DFT results

scandium bromide [Pm-3m]
functional: GGA-PBEsol
calculated smallest direct gap: 2.456 eV
lab value: ScBr3 (R-3): optical gap = 3.5 eV (p to d band edge, approximate, optical absorption)

rutile germanium dioxide [P4_2/mnm], at p = 12 GPa
functional: PBE+D3
calculated smallest direct gap: 1.992 eV
lab value: GeO2 (rutile, P42/mnm) at ambient pressure: band gap = 4.68 eV

Na2Te [Fm-3m]
functional: PBE0@PBE
calculated smallest direct gap: 3.532 eV

hydrophilite (calcium chloride)
functional: PBE0@PBE
calculated smallest direct gap: 8.019 eV
lab value: band gap = 10.5 eV (single crystal, XPS and quantum yield)

magnesium oxide [Fm-3m]
functional: B3LYP
calculated smallest direct gap: 6.921 eV
lab value: band gap = 7.8 eV (magnesia)

stannite-type copper zinc germanium sulfide
functional: GGA-PBEsol
calculated smallest direct gap: 0.440 eV
lab value: band gap = 2.25 eV (stannite, 300 K, direct)

delafossite LaCuO2 [R-3m]
functional: GGA-PBEsol
calculated smallest direct gap: 2.419 eV

ScInN2 [P3m1], -1% biaxial strain in the (0001) plane
functional: GGA-PBEsol
calculated smallest direct gap: 1.486 eV

zinc silicon nitride [P3m1], under biaxial strain of +2% in the (0001) plane, other dimensions fixed
functional: PBEsol+U
calculated smallest direct gap: 0.909 eV

KLiTe [P4/nmm]
functional: GW (G0W0 from PBEsol)
calculated smallest direct gap: 3.822 eV

ceria (CeO2) [Fm-3m], under biaxial strain of +2.25% in the (001) plane, other dimensions fixed
functional: mBJ
calculated smallest direct gap: 1.941 eV
lab value: unstrained CeO2 (cubic fluorite, Fm-3m): smallest direct gap = 3.27 eV (powder, UV-vis absorption)

SnSiO4 [I-4]
functional: LDA
calculated smallest direct gap: 3.658 eV

lanthanum yttrium oxide [P3m1]
functional: PBE0
calculated smallest direct gap: 6.733 eV

Ga2AlN3 [P-3m1]
functional: GGA-PBEsol
calculated smallest direct gap: 2.552 eV
lab value: Ga2AlN3 (alloy, P63mc): band gap = 4.09 eV (film, photoluminescence peak)

cubic aluminum phosphide, under biaxial strain of +2% in the (001) plane, other dimensions fixed
functional: rSCAN
calculated smallest direct gap: 3.451 eV
lab value: unstrained AlP (F-43m): smallest direct gap = 3.6 eV (298 K)

SrAlSiH [P3m1]
functional: GW (G0W0 from PBE)
calculated smallest direct gap: 1.642 eV

YScAlN3 [P3m1], (0001) plane strained biaxially by -3%
functional: PW91
calculated smallest direct gap: 1.444 eV

anatase TiO2 [I41/amd], -1% biaxial strain in the (001) plane
functional: GFN1-xTB (tight binding)
calculated smallest direct gap: 1.801 eV
lab value: unstrained TiO2 (anatase, I41/amd): smallest direct gap = 3.5 eV

3C-SiC [F-43m], at 6 GPa
functional: GGA-PBE
calculated smallest direct gap: 4.570 eV
lab value: SiC (cubic, F-43m) at ambient pressure: smallest direct gap = 6.0 eV (300 K)

B3N2As [I-4m2]
functional: HSE06@PBE
calculated smallest direct gap: 1.863 eV

rock-salt BaTe [Fm-3m]
functional: PBE0@PBE
calculated smallest direct gap: 3.288 eV

zincblende gallium phosphide, at p = 1 GPa
functional: GGA-PBE
calculated smallest direct gap: 1.997 eV
lab value: GaP (F-43m) at ambient pressure: smallest direct gap = 2.78 eV (E0 end point of the alloy series)

alpha-quartz silica, at p = 8 GPa
functional: LDA
calculated smallest direct gap: 6.281 eV
lab value: SiO2 (P42/mnm) at ambient pressure: optical gap = 8.75 eV (single crystal, 290 K, optical absorption threshold)

Föppl-structure lithium peroxide, (11-20) plane strained biaxially by +3%
functional: HSE06@PBE
calculated smallest direct gap: 4.248 eV
lab value: unstrained LiO (P63/mmc): optical gap = 3.0 eV (powder, 295 K, UV/Vis diffuse reflectance)

NaCl-type barium selenide, at p = 3 GPa
functional: HSE06@PBE
calculated smallest direct gap: 2.766 eV
lab value: BaSe (NaCl structure, Fm-3m) at ambient pressure: smallest direct gap = 3.66 eV (2 K, at X)

In2GaN3 [Immm]
functional: HSEsol
calculated smallest direct gap: 1.562 eV

perovskite potassium tantalate
functional: GW (G0W0 from PBE)
calculated smallest direct gap: 4.105 eV
lab value: smallest direct gap = 4.35 eV (single crystal, spectroscopic ellipsometry)

w-boron nitride [P6_3mc], at p = 4 GPa
functional: GW (G0W0 from PBE)
calculated smallest direct gap: 10.30 eV
lab value: BN (hexagonal (layered), P63/mmc): smallest direct gap = 6.42 eV (film, 300 K, photocurrent excitation spectroscopy)

CaCd2P2 [P-3m1], (0001) plane strained biaxially by +2.4%
functional: GW (G0W0 from PBE)
calculated smallest direct gap: 1.163 eV
lab value: unstrained CaCd2P2 (P-3m1): band gap = 1.58 eV (powder, photoluminescence)

Sr2ZnN2 [I4/mmm], +2.25% biaxial strain in the (001) plane, other dimensions held
functional: HSE06@PBE
calculated smallest direct gap: 1.729 eV

rutile SnO2 [P42/mnm], -1.5% biaxial strain in the (001) plane
functional: GGA-PBEsol
calculated smallest direct gap: 1.014 eV
lab value: SnO2 (P42/mnm): band gap = 3.5 eV (n-type electrode)

fluorite cadmium fluoride [Fm-3m], at p = 6 GPa
functional: GW (G0W0 from PBE)
calculated smallest direct gap: 6.377 eV
lab value: CdF2 (Fm-3m) at ambient pressure: smallest direct gap = 8.4 eV